We ran Stillinger-Weber (force field) on Hg2Cd3SSe4 (space group R3m) and found that its incompressibility is 55 GPa. We ran r2SCAN on Y2ZnIn (space group Imm2) and found that its density of states within about 0.2 eV of the Fermi energy is 0.705 states/eV per atom, its avg. Fermi velocity vF is 3.212 10⁵ m/s and its energy relative to the P4/mmm phase is 102.4 meV atom⁻¹. When rhombohedral platinum telluride (Pt₃Te₂) (space group R32, no. 155) (-1.5% isotropic strain within the (112̄0) plane) is calculated with PET-OMat-S (machine-learned potential), the atomic volume is 21 Å³/atom. When hexagonal IrSi (iridium monosilicide) (space group P6₃/mmc, no. 194) is calculated with PBEsol, the atomic volume is 15 Å³/atom. Experimentally, IrSi (Pnma) has a volume of 13.99 Å³/atom (diffraction).